When Li4SiGeTe6 (Pmm2) (1/1 SL) is calculated with HSE06, the calculated energy gap is 0.72 eV.
We ran GW (G0W0 from r2SCAN) on CuBS2 (I-42d) and found that its calculated energy gap is 2.44 eV. In experiments on it, the band gap is 3.61 eV (powder, UV-Vis diffuse reflectance).
When Ba2H2O2BrCl (P3m1) (2/2 SL) is calculated with r2SCAN50, the calculated energy gap is 8.55 eV.
We ran HISS on Cs2NiRhS4 (P2/c) (2/2 SL) (remark: doubtful) and found that its calculated energy gap is 0.23 eV.
We ran HSE06 on K2Au4AsP (Pc) (2/2 SL) (remark: doubtful) and found that its calculated energy gap is 1.39 eV.
When BaEuZn4Si3Ge (Cm) (2/2 SL) is calculated with HSE06, the calculated energy gap is 0.00 eV.
We ran rVV10+SOC on HfVSe2S2 (P3m1) (4 + 4 superlattice) and found that its calculated energy gap is 0.00 eV.
When a 2D sheet of Ca2In2S5 is calculated with evGW0@PBEsol, the calculated energy gap is 2.66 eV.